First-principles data

Compound; Symmetry; Case; Theory; Remark; Result; expt.
Ca2TiBiO6; Fm-3m; on the lattice of Sr2TiBiO6; DFT (PBEsol); -; calculated band gap 0.00 eV; -
V6PbGe; P-6m2; -; optB86b-vdW; -; mean density of states in a window of roughly ±0.2 eV centred on EF 1.261 states/eV per atom; -
ideal beta-cristobalite GeO2; Fd-3m; -; PBE+D2; -; calculated Eg (direct) 2.623 eV; GeO2 (rutile, P42/mnm): band gap 4.6 eV (single crystal, spectroscopic ellipsometry)
ordered CdS0.5Se0.5; I212121; -; DFT-LDA; -; formation energy per atom -0.60 eV atom⁻¹; -
Ga3PAs2; Cm; Imm2 site ordering; GW (G₀W₀@PBE); -; calculated band gap 1.69 eV; -
Si4C3Ge; P63mc; -1.5% uniaxial strain parallel to [0001]; PET-OMat-S (machine-learned potential); -; "energy relative to the unstrained structure 3.462 meV atom⁻¹; uniaxial stress σ (positive in tension) -5.918 GPa"; -
SrNbSbS6; P312; +1.5% uniaxial strain parallel to [0001]; DFT (PBEsol); -; "energy relative to the unstrained structure 0.375 meV atom⁻¹; uniaxial stress σ (positive in tension) 0.395 GPa"; -
Cr2GeO4F2; Pnma; with the lattice vectors of V2GeO4F2; HSEsol; -; magnetic moment per atom 0.67 Bohr magnetons per atom; -
Ru5Pt3; P-6m2; +2.4% equibiaxial strain in (0001); r2SCAN meta-GGA; doubtful; energy relative to the unstrained structure 25.86 meV atom⁻¹; -
Tl4O3; -; sheet, +1% biaxial strain in its plane; HSE06@PBE; -; calculated Eg (direct) 2.095 eV; -
anatase-type SnO2; I41/amd; +2.4% biaxial strain in the (001) plane, other dimensions held; HSE06@PBE; -; calculated band gap 2.83 eV; unstrained SnO2 (rutile, P42/mnm): band gap 3.7 eV
2H-CuInO2; P63/mmc; +1% uniaxial strain along [0001]; DFT (PBEsol); doubtful: the gap is so narrow that the bands may be inverted; me* 0.47 m0; -
C54-titanium disilicide; -; +1.2% equibiaxial strain in (001); DFT (PBEsol); -; "mean density of states in a window of roughly ±0.2 eV centred on EF 0.364 states/eV per atom; energy relative to the unstrained structure 3.984 meV atom⁻¹; mean in-plane stress σ∥ (positive = tensile) 4.023 GPa"; -
Tl2MnCoI6; P-3m1; -; DFT (PBE); -; "mean density of states in a window of roughly ±0.2 eV centred on EF 0.755 states/eV per atom; electron spin polarization in an energy window around EF -50.58 %; maximum local spin moment 4.233 μB"; -
InGa; R-3m; -; DFT (PBE); -; formation energy per atom 0.04 eV atom⁻¹; -
Hf2ZrTiN4; Cm; -; PET-OMat-S (machine-learned potential); -; mean atomic volume 11.3 A^3/atom; -